[rVV10] CO2 (space group R-3c), at a pressure of 1 GPa (remark: without LO-TO splitting): highest Γ-point phonon frequency = 2319 cm⁻¹ [measured: CO2 (alpha-CO2 (cubic), Pa-3): highest zone-centre phonon = 2344 cm⁻¹ (film, 65 K, infrared transmission spectroscopy)]
[PBEsol] SrMgIn4Pd2 (space group Immm): atomic volume = 22.5 A^3/atom
[r2SCAN] Hg3Cd2Se5 (space group R3m): heat of formation = -0.46 eV/atom
[PBEsol] CeFeGe3 (space group I4mm), at a pressure of 5 GPa: lowest zone-centre optic mode frequency (negative when imaginary) = 114.0 cm⁻¹
[LDA] NbGa (space group P21/m): electronic density of states near the Fermi level (within about 0.4 eV) = 0.304 states/eV per atom
[LDA] MgZr2Sn (space group P4/mmm): lowest zone-centre optic mode frequency (negative when imaginary) = 137.3 cm⁻¹
[SevenNet-l3i5 (machine-learned potential)] SrIrSn (space group P4/nmm): lowest zone-centre optic mode frequency (negative when imaginary) = -26.76 cm⁻¹
[LDA] RuAg (space group P4/mmm): heat of formation = 0.66 eV/atom
[optPBE-vdW] B6O (space group R-3m), at a pressure of 4 GPa: atomic volume = 7.3 A^3/atom [measured: B6O (R-3m) at ambient pressure: volume = 7.34 Å³/atom (diffraction)]
[r2SCAN] TaZrMo4 (space group F-43m): mass per unit volume = 10.32 g/cc, nearest-neighbor distance averaged over all atoms = 2.802 Å, a-axis lattice constant = 7.501 Å, mean Ta-site bond distance (CN = 16) = 3.144 Å
[HSE06] Ba2InBiO6 (space group R-3): heat of formation = -1.92 eV/atom
[PET-MAD-S 1.6 (machine-learned potential)] Y2AuCu (space group Amm2): heat of formation = -0.61 eV/atom
[PBEsol] Sr2Sn4TeS5 (space group C2) (remark: doubtful): isotropically averaged refractive index n(λ → ∞) = 4.148
[r2SCAN] Mg2ZrTiO6 (space group C2/m): lowest zone-centre optic mode frequency (negative when imaginary) = -149.6 cm⁻¹, average electronic part of the relative permittivity = 4.792, isotropically averaged refractive index n(λ → ∞) = 2.189
[PBEsol] Fr2Mn2BrCl5 (space group Amm2) (remark: not the ground state): magnetization M = 1.00 μB/atom
[HSE06] Pt5Al (space group P4/mmm): calculated bandgap energy = 0.00 eV